Task: estimate the HSE12s result for Ba4CuAuSb2 (P4/mmm, tetragonal).
Answer: computed direct band gap 0.907 eV and hole effective mass mh* harmonically averaged over directions 0.152 mₑ

Q: What does HSEsol give for PbCdSTe (R3m, rhombohedral) (+3% biaxial strain in the (0001) plane)?
A: The computed direct band gap is 0.995 eV.

Q: What does evGW0@r2SCAN give for C6H8N2 (P21/c, monoclinic) (at 3 GPa)?
A: The computed direct band gap is 5.406 eV.

Task: estimate the WC result for SrO2 (I4/mmm, tetragonal).
Answer: computed direct band gap 2.778 eV

Q: What does rev-vdW-DF2 give for ZnAl4Sb4S (R3m, rhombohedral) (on the lattice of ZnAl4As4S) (remark: doubtful: the gap is so narrow that the bands may be crossed or inverted)?
A: The computed direct band gap is 0.052 eV.

Task: estimate the MS0 result for Ru2SiGe (P21).
Answer: computed direct band gap 0.386 eV
In the lab, RuSi0.5Ge0.5 (alloy, P213) shows a band gap of 0.2 eV (electrical transport).

Task: estimate the DD-RSH-CAM result for ZrMo2O8 (P-3m1) (+1% uniaxial strain along [1-100]).
Answer: computed direct band gap 6.262 eV

Q: What does HSE06 give for Cd5ZnSe4Te2 (P3m1, trigonal)?
A: The computed direct band gap is 0.855 eV.

Q: What does MS0 give for N (Immm) (at 1.5 GPa)?
A: The computed direct band gap is 8.157 eV.
When N2 (Pa-3) is measured, the optical gap is 8.5 eV (film, 6 K, VUV absorption).

Q: What does HSEsol give for Pb2SeTe (Pmn21, orthorhombic)?
A: The computed direct band gap is 0.822 eV.
In experiments on PbSe0.5Te0.5 (alloy, Fm-3m), the band gap is 0.3 eV (300 K, optical gap).

Q: What does HSE06 give for Sr2YBiO2Te3 (Cm, monoclinic)?
A: The computed direct band gap is 2.581 eV.

Q: What does PBE0-1/3 give for SrAl2ZrO6 (R32, rhombohedral)?
A: The computed direct band gap is 6.608 eV.